Calculated properties

At the DFT-PBEsol level, monoclinic lanthanum tantalate(001) (film 11.5 angstroms in thickness) shows a VBM depth below vacuum of 5.69 eV.

At the r2SCAN+D3(BJ) level, an As-for-S substitution (As$_{S}$) (next to 1 Ti and 2 Zr) in monoclinic TiZrS$_{2}$Se$_{2}$ (Pm) (1 out of 8) shows a N(E) within ~0.4 eV of E$_{F}$ of 0.185 states/eV per atom.

At the DFT-PBEsol level, the (110) surface of LiCaMg2 (P4/mmm) (5.1 Å film) shows a work function φ of 2.08 eV.

At the r2SCAN+rVV10 level, a Se-for-F substitution (Se$_{F}$) in orthorhombic PbFCl (Pmmn) (1-in-8 doping, with -2% equibiaxial strain parallel to (100)) shows a computed largest energy gap near the Fermi level of 2.559 eV and a computed HOMO-LUMO energy gap ΔE$_{HL}$ of 0.000 eV. Experiment gives undoped PbFCl (P4/nmm) a band gap of 5.2 eV (single crystal, reflection spectroscopy).

At the DFT-r2SCAN level, a two-dimensional (2D) nanosheet of hexagonal boron arsenide (P6$_{3}$/mmc) (3-layer slab) shows a VBM depth below vacuum of 5.18 eV.

According to DFT-PBE, trigonal In$_{3}$AlN$_{4}$ (P3m1) has a density ρ of 6.073 g cm⁻³, a mean nearest-neighbor separation of 2.069 Å, a lattice constant a of 3.457 Å, a unit-cell parameter c of 11.29 Å, a mean Al–neighbor distance (4 nearest neighbors) of 2.017 Å and a mean In–neighbor distance (4 nearest neighbors) of 2.153 Å.

According to DFT-r2SCAN, tetragonal NiIr$_{2}$Si$_{6}$(100) (I4/mmm) (film 3.9 angstroms in thickness) has a work function φ of 4.80 eV.

At the PBE+D3(BJ) level, an As-for-S substitution (As$_{S}$) (next to 3 Mo) in trigonal MoTaS$_{2}$Te$_{2}$ (P3m1) (1 out of 8) (remark: doubtful: the cell may not be fully relaxed) shows a substitutional energy of 1.50 eV.

According to DFT (LDA), Sc2AlIn2GaN6 (C2) has a formation energy of -1.02 eV atom⁻¹.

At the PBE0 level, tetragonal TiHfBa$_{6}$O$_{10}$ (I-42m) (remark: doubtful: it includes the strain energy of another functional's geometry) shows an E$_{mix}$ (ref. Ba$_{3}$TiO$_{5}$ and Ba$_{3}$HfO$_{5}$, both I4/mcm) of 4.693 meV atom⁻¹.

At the DFT-PBEsol level, orthorhombic silica(010) (Pna2$_{1}$) (film 7.0 angstroms in thickness) shows a mean nearest-neighbor separation of 1.583 Å, a z$_{max}$ − z$_{min}$ of the slab's atomic positions of 5.870 Å and a shortest nearest-neighbor distance of 1.520 Å.

At the DFT-PBEsol level, a neutral vacancy on the Co sublattice (V$_{Co}$) (next to 8 Co and 4 Ta) in tetragonal Co$_{6}$WTa (P4/mmm) (-3.6% biaxial strain in the (001) plane, 32-atom supercell) shows a N(E) within ~0.4 eV of E$_{F}$ of 0.873 states/eV per atom, a near-E$_{F}$ spin polarization of -10.62 % and a largest local magnetic moment (spin contribution) of 0.227 μB.

According to PET-OMat-S (machine-learned potential), AgCuAs2S2 (Pmn21) has a Voigt–Reuss–Hill shear modulus of 17.61 GPa, a polycrystalline Young's modulus (Hill) of 47.82 GPa, a Voigt-Reuss-Hill Poisson ratio ν$_{VRH}$ of 0.357, a polycrystalline longitudinal sound velocity of 4.026 km s⁻¹, a transverse sound velocity v$_{t}$ of the polycrystalline aggregate of 1.896 km s⁻¹ and a Debye temperature (elastic) of 227.5 K.

According to DFT-PBEsol, Al substituting for Si in ZnSiN2 (R3m) (under -1.6% of biaxial strain in the (0001) plane (on the ordered crystal's own axes), 1 in 7) (remark: doubtful: it includes the strain energy of another functional's geometry) has a substitutional energy of -0.60 eV.

According to MACE-MPA-0 (machine-learned potential), a neutral Ge-on-Si antisite (site 2 of 4) in HfGeSi2O8 (Pmm2) (24-atom cell, from the pure elements) has a formation energy E$_{f}$ of 3.12 eV.

According to DFT (LDA), tetragonal Sc$_{5}$N$_{4}$P(001) (I4/m) (film 7.1 angstroms in thickness) has a work function φ of 4.23 eV.